Computed values

At the r2SCAN+rVV10 level, Mg4In5 in #65 shows a volume of 22.8 Å³ per atom.
According to r²SCAN, Na2CaAl2SiO4(PO4)2 in #142 has a volume of 10.0 Å³ per atom.
According to r2SCAN+rVV10, Zn5TeS6 in C2/c has a volume of 20.6 Å³ per atom.
According to r2SCAN+rVV10, Ge3Si5 in #164 has a volume of 20.9 Å³ per atom.
According to r²SCAN, AcN2 in #152 (spin polarisation off) has a volume of 16.1 Å³ per atom.
According to GGA-PBEsol, B2 TiRe has a volume of 14.7 Å³ per atom. When TiRe (Pm-3m) is measured, the volume is 15.16 Å³/atom (diffraction).
According to r2SCAN+rVV10, Co2SnAs in #14 has a volume of 14.4 Å³ per atom.
According to r²SCAN, RaZrO3 in #221 has a volume of 15.3 Å³ per atom.